First-principles data

Task: estimate the r2SCAN+D3(BJ)-ATM result for O8 Si1 Sn6 (F-43m).
Answer: average electronic part of the relative permittivity 5.019 and extraordinary minus ordinary refractive index 0.000

Task: estimate the BLYP result for N1 Nb1 O2 Pb1 (I4cm).
Answer: average electronic part of the relative permittivity 7.578 and polarization-averaged long-wavelength refractive index 2.753

Task: estimate the r²SCAN result for As1 N1 O1 (Cc).
Answer: average electronic part of the relative permittivity 3.717 and polarization-averaged long-wavelength refractive index 1.928

Task: estimate the GGA-PBEsol result for ordered Cs0.5K0.5LiTe (P4mm).
Answer: average electronic part of the relative permittivity 4.680, polarization-averaged long-wavelength refractive index 2.163 and extraordinary minus ordinary refractive index -0.091

Q: What does r2SCAN+D3(BJ) give for Cs2 H2 S1 (C2/c)?
A: The average electronic part of the relative permittivity is 3.430 and the polarization-averaged long-wavelength refractive index is 1.852.

Task: estimate the LDA result for O7 Sc2 Sn1 Ti1 (Cm).
Answer: average electronic part of the relative permittivity 4.186 and polarization-averaged long-wavelength refractive index 2.046

Task: estimate the GGA-PBEsol result for Cs1 Ga1 Hg2 Se4 (I222) (remark: doubtful).
Answer: average electronic part of the relative permittivity 6.263 and polarization-averaged long-wavelength refractive index 2.503

Task: estimate the GGA-PBEsol result for brownmillerite-type Sr2In2O5 (-1.2% biaxial strain in the (100) plane) (remark: doubtful).
Answer: average electronic part of the relative permittivity 4.300 and polarization-averaged long-wavelength refractive index 2.074

Task: estimate the GGA-PBEsol result for Al2 Ga3 In1 N6 (P1).
Answer: average electronic part of the relative permittivity 5.700 and polarization-averaged long-wavelength refractive index 2.388

Task: estimate the r2SCAN+D3(BJ)-ATM result for Sr3TiSn2O9 (P-3m1).
Answer: average electronic part of the relative permittivity 4.269, polarization-averaged long-wavelength refractive index 2.066 and extraordinary minus ordinary refractive index -0.011

Q: What does r²SCAN give for Na3WO3F3 (R3)?
A: The average electronic part of the relative permittivity is 2.391, the polarization-averaged long-wavelength refractive index is 1.546 and the extraordinary minus ordinary refractive index is -0.082.

Q: What does EV93 give for Ca1 F6 Pd1 (Fm-3m) (on the lattice of SrPdF6)?
A: The average electronic part of the relative permittivity is 2.216, the polarization-averaged long-wavelength refractive index is 1.489 and the extraordinary minus ordinary refractive index is 0.000.

Task: estimate the GGA-PBEsol result for Cl3 F3 Fr2 Ga1 Na1 (Fmm2).
Answer: average electronic part of the relative permittivity 2.734 and polarization-averaged long-wavelength refractive index 1.654

Task: estimate the r2SCAN+D3(BJ) result for Ba1 Bi1 Lu1 O6 Sr1 (F-43m).
Answer: average electronic part of the relative permittivity 4.396, polarization-averaged long-wavelength refractive index 2.097 and extraordinary minus ordinary refractive index 0.000

Q: What does GGA-PBEsol give for ordered Cd0.75Mg0.25Se0.75Te0.25 (P3m1) (remark: doubtful)?
A: The average electronic part of the relative permittivity is 7.166, the average κ_L at 300 K is 4.780 W/(m·K), the κ_L (⊥ c, 300 K) is 5.131 W/(m·K), the c-axis phonon thermal conductivity κ_ph at T = 300 K is 4.079 W/(m·K), the Tr(κ_L)/3 at 300 K with zero isotopic mass variance is 4.878 W/(m·K) and the polarization-averaged long-wavelength refractive index is 2.677.

Q: What does GGA-PBEsol give for ordered SrMo0.5W0.5O4 (I-4)?
A: The average electronic part of the relative permittivity is 3.696, the average κ_L at 300 K is 2.453 W/(m·K), the κ_L (⊥ c, 300 K) is 2.555 W/(m·K), the c-axis phonon thermal conductivity κ_ph at T = 300 K is 2.248 W/(m·K), the Tr(κ_L)/3 at 300 K with zero isotopic mass variance is 2.466 W/(m·K) and the polarization-averaged long-wavelength refractive index is 1.923.

Q: What does r2SCAN+D3(BJ)-ATM give for Ag3 Li1 S2 Se2 Ti1 (Cmm2)?
A: The average electronic part of the relative permittivity is 5.810 and the polarization-averaged long-wavelength refractive index is 2.410.

Q: What does r2SCAN+D4 give for Ag3 Cs2 H5 (C2/m)?
A: The average electronic part of the relative permittivity is 5.047 and the polarization-averaged long-wavelength refractive index is 2.247.

Task: estimate the N12 result for ThTlInF6 (P-6) (+3% biaxial strain in the (0001) plane).
Answer: average electronic part of the relative permittivity 3.154 and polarization-averaged long-wavelength refractive index 1.776

Task: estimate the r2SCAN+D3(BJ) result for spinel CdAl2O4 (Fd-3m).
Answer: average electronic part of the relative permittivity 3.431, polarization-averaged long-wavelength refractive index 1.852 and extraordinary minus ordinary refractive index 0.000

Task: estimate the r2SCAN+D3(BJ)-ATM result for Ruddlesden-Popper distrontium titanate.
Answer: average electronic part of the relative permittivity 4.553, polarization-averaged long-wavelength refractive index 2.134 and extraordinary minus ordinary refractive index -0.052
Measurements on it find an electronic permittivity of 4.5 (powder, infrared reflectivity fit).

Task: estimate the GGA-PBEsol result for Ca1 Se4 Sn1 Sr2 (P2/m).
Answer: average electronic part of the relative permittivity 7.330 and polarization-averaged long-wavelength refractive index 2.707

Q: What does r²SCAN give for Ba2AsTaO6 (Fm-3m)?
A: The average electronic part of the relative permittivity is 5.738, the polarization-averaged long-wavelength refractive index is 2.395 and the extraordinary minus ordinary refractive index is 0.000.

Task: estimate the GGA-PBEsol result for ordered Cd0.25Zn0.75S0.75Se0.25 (R3m) (remark: doubtful).
Answer: average electronic part of the relative permittivity 6.487 and polarization-averaged long-wavelength refractive index 2.547

Task: estimate the r2SCAN+D3(BJ) result for Ga2 Se1 Si1 (I-42d).
Answer: average electronic part of the relative permittivity 11.05 and polarization-averaged long-wavelength refractive index 3.324

Q: What does SOGGA give for Ba2 O2 Se1 Te1 Zn2 (P3m1) (remark: doubtful)?
A: The average electronic part of the relative permittivity is 6.065 and the polarization-averaged long-wavelength refractive index is 2.463.

Task: estimate the GGA-PBEsol result for Br1 Cl2 K1 (P6_3/mmc).
Answer: average electronic part of the relative permittivity 2.624, polarization-averaged long-wavelength refractive index 1.620 and extraordinary minus ordinary refractive index 0.567

Q: What does GGA-PBEsol give for Al2Te3 (Cm) (remark: doubtful)?
A: The average electronic part of the relative permittivity is 8.501 and the polarization-averaged long-wavelength refractive index is 2.916.

Q: What does r²SCAN give for Ag2 C3 Cu1 N3 S3 (Cm)?
A: The average electronic part of the relative permittivity is 3.741 and the polarization-averaged long-wavelength refractive index is 1.934.

Q: What does GGA-PBEsol give for ordered Lu2Te1.5S1.5 (Pm) (remark: doubtful)?
A: The average electronic part of the relative permittivity is 9.027 and the polarization-averaged long-wavelength refractive index is 3.005.

Task: estimate the r2SCAN+D3(BJ) result for Cu3TaS3Te (R3m).
Answer: average electronic part of the relative permittivity 6.527 and polarization-averaged long-wavelength refractive index 2.555

Q: What does GGA-PBEsol give for ordered Ga0.5Al0.5P0.25Sb0.25As0.5 (Fmm2) (remark: doubtful)?
A: The average electronic part of the relative permittivity is 12.03 and the polarization-averaged long-wavelength refractive index is 3.469.